Computed values

At the AM05 level, YB6 [Pm-3m] shows a DOS near EF (about ±0.2 eV) of 0.121 states/eV per atom.
According to LDA, TaNbC2 [P4/mmm] has a heat of formation of -0.68 eV per atom.
According to PBEsol, Na2O [Fm-3m] has a lowest ω_opt(Γ) (< 0 if imaginary) of 239.2 cm^-1, a direction-averaged lattice contribution to the thermal conductivity at 300 K of 7.973 W/(m·K) and a mean κ_lat of the monoisotopic crystal at T = 300 K of 7.974 W/(m·K).
At the BLYP level, face-centered cubic gold (-1.5% biaxial strain in the (110) plane) (remark: doubtful) shows an E(ε) − E(0) of 0.256 meV atom⁻¹.
At the PBE level, LiSbTe₂ [R3̄m, #166] shows a calculated direct band gap of 0.761 eV.
According to PBEsol+SOC, LaLiSi₃ [I4mm, #107] (on the lattice of LaRhSi3) has a DOS near EF (about ±0.2 eV) of 0.400 states/eV per atom.
According to r²SCAN, ordered Ta₀.₅Nb₀.₅ [Pm3̄m, #221] has a second-order elastic constant C44 of 45.05 GPa, an intraband plasma frequency ωp (isotropic average) of 9.017 eV, a product of resistivity and electron mean free path, averaged over directions of 4.137 10⁻¹⁶ Ω m², a Poisson's ratio (Voigt–Reuss–Hill average) of 0.380, a polycrystalline longitudinal elastic wave velocity vl of 4.497 km s⁻¹ and a polycrystalline shear wave velocity of 1.980 km s⁻¹.
At the PBEsol level, ZrWSi2 [P-6m2] shows a cell volume per atom of 17.0 Å^3/atom.
At the optB88-vdW level, C [R-3m] shows a cell volume per atom of 9.0 Å^3/atom. As measured, C (Fd-3m) has a volume of 5.67 Å³/atom (diffraction).
At the PBE+D3(BJ) level, rock salt barium telluride (-1.5% uniaxial strain along [110]) shows a hole conductivity effective mass (directional harmonic mean) of 0.384 m0, an E(ε) − E(0) of 1.040 meV atom⁻¹ and an applied uniaxial stress (σ > 0 for tension) of -0.507 GPa.
At the PBEsol level, TiNbCP [P4/mmm, #123] shows a second-order elastic constant C33 of 482.2 GPa, a second-order elastic constant C44 of 89.74 GPa, a Poisson's ratio (Voigt–Reuss–Hill average) of 0.244, a polycrystalline longitudinal elastic wave velocity vl of 8.117 km s⁻¹, a polycrystalline shear wave velocity of 4.725 km s⁻¹ and a θD from the mean sound velocity of 664.7 K.
At the PBEsol level, ordered Sc₀.₅In₀.₅N [P4̄m2, #115] (-2% biaxial strain in the (001) plane) shows a B0 of 150 GPa.
According to PBEsol, MgZn₂O₃ [I4/mmm, #139] (-2.25% uniaxial strain along [001], other dimensions held) has an effective mass of electrons of 0.24 m0.
At the GW (G₀W₀@PBE) level, Mg₂ZnO₃ [I4/mmm, #139] shows a calculated band gap of 4.34 eV.
According to PBEsol, cubic ReO3 [Pm-3m] (-2.25% uniaxial strain along [110], other dimensions held) (remark: without LO-TO splitting) has an ω_max(Γ) of 788 cm^-1.
According to PBEsol, ScAgS₂ [P3m1, #156] has a cell volume per atom of 20.1 Å^3/atom.